Calculated properties

Crystal  Symmetry  System  Theory  Mean atomic volume [Å^3/atom]  measured
PtAu  P4/mmm, tetragonal  periodic 1/1 multilayer  PET-OMAD-S (machine-learned potential)  15.9  -
Ag2CuSn  Pm, monoclinic  -  DFT (PBEsol)  16.8  -
fcc copper  -  -  PET-OMat-S (machine-learned potential)  11.8  volume 11.81 Å³/atom (diffraction)
CoNiSi4  P4/mmm  1 + 1 superlattice  r2SCAN meta-GGA  12.6  -
AlAg  Pmma, orthorhombic  periodic 1/1 multilayer  WC  16.3  AlAg (R-3m): volume 17.18 Å³/atom (diffraction)
AgNbO3 (silver niobate)  R-3c, rhombohedral  -  DFT (PBEsol)  11.9  AgNbO3 (Pbcm): volume 12.15 Å³/atom (292 K, diffraction)
Pd2SnPtTe4  Pm  1 + 1 superlattice  DFT (PBEsol)  23.5  -
In4AsPSb2  P222, orthorhombic  periodic 3/3 multilayer  PET-MAD-S 1.6 (machine-learned potential)  30.8  -
WFe2Al  Fm-3m  -  DFT (PBEsol)  12.1  -
Pd2GeSi  Pmn21, orthorhombic  -  PW91  16.0  -
RuPtNi2Si4  Pm  -  MACE-MPA-0 (machine-learned potential)  13.5  -
BaSrCl4  Pmmn, orthorhombic  periodic 2/2 multilayer  DFT-LDA  28.4  -